Computed values

Experiment gives MnO (Fm-3m) a = 4.445 Å (NaCl type, defective or distorted structure). We ran HSEsol on rock-salt MnO [Fm-3m] and found that its lattice parameter along the a axis is 4.385 Å. In experiments on OsS2 (Pa-3), a = 5.619 Å (cubic). When pyrite-type OsS2 [Pa-3] is calculated with revPBE, the lattice parameter along the a axis is 5.682 Å. Experiment gives Pd2Si (P-62m) a = 6.48, c = 3.42 Å (C22). When Pd2Si [P-62m] is calculated with DFT (PBEsol), the lattice parameter along the a axis is 6.453 Å and the c-axis length is 3.467 Å. In experiments on Yb (Fm-3m), a = 5.46 Å (fcc, 298 K). We ran r2SCAN0 on Yb [No. 225] and found that its lattice parameter along the a axis is 5.580 Å. Experimentally, LuAu2 (I4/mmm) has a = 3.623, c = 8.875 Å (MoSi2 type). When LuAu₂ [No. 139] is calculated with B3LYP, the lattice parameter along the a axis is 3.732 Å and the c-axis length is 9.082 Å. Experiment gives YB2 (P6/mmm) a = 3.304, c = 3.846 Å (AlB2 type). We ran revTPSS on AlB2-type YB₂ [No. 191] and found that its lattice parameter along the a axis is 3.283 Å and its c-axis length is 3.838 Å. Experimentally, CsBi2 (Fd-3m) has a = 9.76 Å (C15 Cu2Mg type). When Laves phase CsBi₂ [No. 227] is calculated with DFT (r2SCAN), the lattice parameter along the a axis is 9.754 Å. In experiments on Zr2Ga (I4/mcm), a = 6.708, c = 5.437 Å (diffraction). When Zr2Ga [I4/mcm] is calculated with r2SCAN0, the lattice parameter along the a axis is 6.705 Å and the c-axis length is 5.419 Å. Experiment gives TiCl2 (P-3m1) a = 3.56, c = 5.87 Å (CdI2 type). When CdI2-type TiCl₂ [No. 164] is calculated with PBE0, the lattice parameter along the a axis is 3.701 Å and the c-axis length is 6.742 Å. As measured, Tb3Fe5O12 (Ia-3d) has a = 12.45 Å (garnet). When TbIG (Tb₃Fe₅O₁₂) is calculated with r2SCAN+U, the lattice parameter along the a axis is 12.414 Å. When LaRu4P12 (Im-3) is measured, a = 8.06 Å (filled skutterudite). When LaRu₄P₁₂ [No. 204] is calculated with r2SCAN+D3, the lattice parameter along the a axis is 8.046 Å. Experimentally, Ti2Ga (P63/mmc) has a = 4.51, c = 5.5 Å (B8_2). We ran OFR2 on Ti₂Ga [No. 194] and found that its lattice parameter along the a axis is 4.480 Å and its c-axis length is 5.424 Å.